First-principles data

At the PET-MAD-S 1.6 (machine-learned potential) level, SrLi2GeS4 (I-42m) (-0.8% (001) biaxial strain) shows an atomic volume of 21 Å^3/atom. In experiments on unstrained SrLi2GeS4 (I-42m), the volume is 20.73 Å³/atom (293 K, diffraction). According to PET-OMat-S (machine-learned potential), Fe3CoNi2 (P3m1) has a heat of formation of 0.0 eV atom⁻¹. According to HSE06@PBE, ZnMg2Cl6 (C2/m) (+2% (001) biaxial strain) has a calculated band gap of 5.9 eV. According to PBE+D3(BJ), MoW3S8 (P-6m2) (+0.5% axial strain in the [1-100] direction) has a cell parameter a of 3.164 Å, a lattice parameter c of 24.24 Å, a mass density of 7.164 g/cm^3, a ⟨dNN⟩ of 2.405 Å, a minimum first-shell coordination distance d_min of S of 2.400 Å and a maximum first-shell bond length around sulfur of 2.411 Å. According to PBE, fluorite-type nickel disilicide has a mean density of states in a window of roughly ±0.2 eV centred on EF of 0.292 states/eV per atom and an average Fermi velocity of 6.740 10⁵ m/s. At the PBEsol level, Hg2Pb3Se5 (C2/m) shows a heat of formation of -0.3 eV atom⁻¹. At the PBEsol level, β-Cu2P2O7 (C2/m) (-0.5% biaxial strain in the (100) plane) (remark: not the ground state) shows a magnetization M of 0.2 Bohr magnetons per atom. According to PBEsol, AlPbS2F (P4/mmm) has a cell parameter a of 4.786 Å, a lattice parameter c of 3.752 Å, a mass density of 6.130 g/cm^3 and a ⟨dNN⟩ of 2.316 Å.